Simulation summary

SCAN+rVV10 run on InZn3ScO6 (No. 160), under 4 GPa finished: calculated smallest direct gap = 1.794 eV
HSE06+D3(BJ) run on SnGe3S2Se6 (No. 6) finished: calculated smallest direct gap = 0.510 eV
r2SCAN run on AlInTe2 (No. 140) finished: calculated smallest direct gap = 0.628 eV
vdW-DF-cx run on Mg3N2 (No. 167), under 16 GPa finished: calculated smallest direct gap = 1.901 eV [experiment: Mg3N2 (anti-bixbyite, Ia-3) at ambient pressure: band gap 2.8 eV]
evGW0@r2SCAN run on Zn2HgCdS4 (No. 8), [010] axis strained uniaxially by +0.75% finished: calculated smallest direct gap = 2.204 eV
DSH run on TaBa2RbO5 (No. 71), using the RbSr2TaO5 cell parameters finished: calculated smallest direct gap = 6.439 eV
LDA run on Mg3AlGaSe6 (R3m) (remark: doubtful: the gap is so narrow that the bands may be crossed or inverted) finished: calculated smallest direct gap = 0.053 eV
GW (G0W0 from r2SCAN) run on Al4NP2As (No. 8), using the Ga4NP2As cell parameters finished: calculated smallest direct gap = 1.448 eV
optB88-vdW run on Pb5Se4Te (No. 166), under 8 GPa (remark: doubtful: the gap is so narrow that the bands may be crossed or inverted) finished: calculated smallest direct gap = 0.113 eV
r2SCAN run on zinc blende BeSe, strained +4.5% in shear between [001] and [110] finished: calculated smallest direct gap = 4.623 eV [experiment: unstrained BeSe (zincblende, F-43m): smallest direct gap 5.5 eV (direct gap at zone centre)]
DD-RSH-CAM run on GeSiC2 (P-6m2), at 3 GPa finished: calculated smallest direct gap = 2.263 eV
HSE06 run on Mn2Sr2OTe2F2 (No. 139) finished: calculated smallest direct gap = 2.748 eV, largest spin moment on one atom = 4.266 μB
r2SCAN run on ZrBaLi2O4 (No. 121) finished: calculated smallest direct gap = 4.872 eV
HSE06+D3(BJ) run on CoAsO4 (No. 12), +1.2% biaxial strain parallel to (100) finished: calculated smallest direct gap = 4.461 eV, energy relative to the unstrained cell = 5.126 meV/atom, mean in-plane stress, positive in tension = 6.661 GPa
WC run on Al2Zn3S5Se (No. 146), -0.5% biaxial strain parallel to (0001) finished: calculated smallest direct gap = 2.293 eV
AK13 run on MgGeN2 (No. 122) finished: calculated smallest direct gap = 3.790 eV [experiment: MgGeN2 (Pna21): band gap 4.28 eV (film, optical transmittance)]
DD-RSH-CAM run on ScI3 (No. 148), -3% biaxial strain parallel to (0001) finished: calculated smallest direct gap = 3.894 eV
HSE06+D3(BJ) run on Al2S3 (No. 12), -1% biaxial strain parallel to (001) finished: calculated smallest direct gap = 3.279 eV, energy relative to the unstrained cell = 1.813 meV/atom, mean in-plane stress, positive in tension = -1.360 GPa [experiment: unstrained Al2S3 (α, P61): band gap 4.1 eV (300 K)]
B3PW91 run on chalcopyrite GaAgSe2 (No. 122), under 1.5 GPa finished: calculated smallest direct gap = 1.696 eV [experiment: GaAgSe2 (I-42d) at ambient pressure: band gap 1.83 eV (direct)]
r2SCAN+rVV10 run on Sn2Pb4S3Se3 (No. 12) finished: calculated smallest direct gap = 0.215 eV
r2SCAN run on SnCdNa2Br6 (No. 146) finished: calculated smallest direct gap = 2.868 eV
HSE06 run on TiGeO4 (No. 20) finished: calculated smallest direct gap = 6.191 eV
HSE06 run on ZrLiCsF6 (No. 149) finished: calculated smallest direct gap = 9.191 eV
HSE06 run on delafossite LaCuO2 (R-3m), +2.4% biaxial strain in the (0001) plane finished: calculated smallest direct gap = 3.847 eV, energy relative to the unstrained cell = 11.26 meV/atom
LDA run on ZrW2O8 (C2/m) finished: calculated smallest direct gap = 3.364 eV [experiment: ZrW2O8 (P213): band gap 4.0 eV]
PBEsol run on In3P2As (No. 44) finished: calculated smallest direct gap = 0.202 eV
r2SCAN+D3(BJ) run on VO4 (No. 15) finished: calculated smallest direct gap = 1.612 eV
SOGGA11-X run on Al2GaInN4 (No. 111), under 2.5 GPa finished: calculated smallest direct gap = 5.157 eV
rMGGAC run on Nb2Ca2O7 (No. 12) finished: calculated smallest direct gap = 4.760 eV
HSE12s+SOC run on HfZnCu2S4 (No. 121) finished: calculated smallest direct gap = 2.527 eV
r2SCAN+D3(BJ) run on LiRbGeF6 (No. 149), strained +2.4% in shear between [0001] and [1-100] finished: calculated smallest direct gap = 7.332 eV
HSE06 run on monoclinic Mo2HfO8 (No. 15), -1% biaxial strain parallel to (001) finished: calculated smallest direct gap = 4.549 eV, energy relative to the unstrained cell = 1.631 meV/atom, mean in-plane stress, positive in tension = -2.119 GPa